Computed values

We ran GGA-PBEsol on a bismuth-for-antimony substitution in Cu2Sb [P4/nmm] (1 of 8 replaced) and found that its electronic density of states near the Fermi level (within about 0.4 eV) is 0.285 states/eV per atom. We ran r2SCAN+D3(BJ) on a sheet of alpha-AgF2 [Pbca] (1-layer slab) and found that its calculated E_gap is 0.00 eV. Experimentally, bulk AgF2 (alpha-AgF2, Pbca) has a band gap of 2.2 eV (ceramic, spectroscopic ellipsometry). We ran GGA-PBE on the (110) facet of CoNiAl2 [P4/mmm] (6.1-Å-thick slab) and found that its net magnetic moment μ is 0.06 μ_B/atom. When a neutral In vacancy (site 3 of 4) in In4TeSe2S [R3m] (32-atom cell, from the pure elements) is calculated with PBE+D3(BJ), the formation enthalpy is 2.52 eV. We ran GGA-PBEsol on a phosphorus-for-silicon substitution (site 7 of 8) in GeSi2 [P3m1] (with 12.5% phosphorus) (remark: doubtful) and found that its total spin moment per cell is 0.168 Bohr magnetons and its maximum local spin moment is 0.025 Bohr magnetons. We ran GGA-PBE on the (100) facet of ordered Ga0.6Al0.4As [Imm2] (8.1-Å-thick slab) and found that its electron affinity χ is 3.98 eV. We ran optB88-vdW on Ba3Al3Si2Ge [R32] and found that its electronic density of states near the Fermi level (within about 0.4 eV) is 0.536 states/eV per atom. We ran MACE-MPA-0 (machine-learned potential) on the (010) surface of SnGeSb2Te5 [Cm] (9.2 Å film) and found that its surface energy per unit area is 0.15 J m-2. We ran SevenNet-l3i5 (machine-learned potential) on Y2AsPO8 [I-4m2] and found that its Voigt–Reuss–Hill shear modulus is 52.97 GPa, its polycrystalline Young's modulus (Hill) is 139.6 GPa, its highest phonon frequency at q = 0 for the cell used in the calculation is 987.3 1/cm, its alloy formation enthalpy from the I41/amd parent compounds YAsO4 and YPO4 is 5.46 meV per atom, its ν_VRH is 0.318 and its polycrystalline P-wave velocity is 6.731 km/s. We ran GGA-PBEsol on a neutral O vacancy in Li2WO4 [Fd-3m] (28-atom cell) and found that its calculated largest gap near EF is 2.094 eV and its calculated HOMO-LUMO gap is 2.094 eV. As measured, undoped Li2WO4 (R-3) has an optical gap of 3.5 eV (indirect-transition Tauc fit, Kubelka-Munk Tauc plot). When a cobalt-for-nickel substitution in AgNiAl [I4mm] (1 of 9 replaced) is calculated with SevenNet-l3i5 (machine-learned potential), the substitution energy E_sub is 0.44 eV. When a neutral selenium-site vacancy in ordered W0.5Mo0.5Se0.5Te1.5 [P3m1] (relative to the pure elements, supercell of 24 atoms) is calculated with GGA-PBE (remark: doubtful: it includes the strain energy of another functional's geometry), the formation enthalpy is 3.23 eV. We ran GGA-PBE on a sheet of W4TeS7 (remark: doubtful) and found that its ionization energy is 5.57 eV. We ran rev-vdW-DF2 on a sheet of WSTe [P-3m1] (3 layers thick) and found that its average nearest-neighbour interatomic distance is 2.537 angstrom, its thickness t measured between outermost atomic centres is 16.78 angstrom and its mean interlayer distance is 6.686 angstrom. When ordered W0.5Mo0.5NbO5 [P-4m2] is calculated with LAK, the volume per atom is 14.5 Å³ per atom. When the (110) facet of half-Heusler YNiBi (11.3-Å-thick slab) is calculated with MACE-MPA-0+D3(BJ) (machine-learned potential), the surface energy per unit area is 1.44 J m-2. When ScAlGa2O6 [Cm] is calculated with GGA-PBEsol, the formation energy per atom is -2.56 eV per atom. When ordered HgS0.5Se0.5 [P3m1] is calculated with GGA-PBEsol, the formation energy per atom is -0.18 eV per atom. When the (010) facet of ZrGeSi [Fdd2] (11.4-Å-thick slab) is calculated with DFT-LDA, the calculated E_gap is 0.00 eV. We ran MACE-MPA-0+D3(BJ) (machine-learned potential) on a neutral Li vacancy (6-fold site) in Li3As [P6/mmm] (32-atom cell, As-rich) and found that its formation enthalpy is 0.95 eV. When a neutral B vacancy (site 3 of 3) in hP12-WB2 [P63/mmc] (48-atom cell, B-rich) is calculated with PET-OMAD-S (machine-learned potential), the formation enthalpy is 0.06 eV. When the (111) facet of AuCu3-type YIn3 [Pm-3m] (5.3-Å-thick slab) is calculated with r²SCAN, the workfunction is 3.53 eV. When Bi7As [R3m] is calculated with PET-MAD-S 1.6 (machine-learned potential), the bulk modulus K is 30 GPa. We ran DFT-LDA on the (110) facet of CuInTe2 [I-42d] (6.5-Å-thick slab) and found that its ionization energy is 5.00 eV.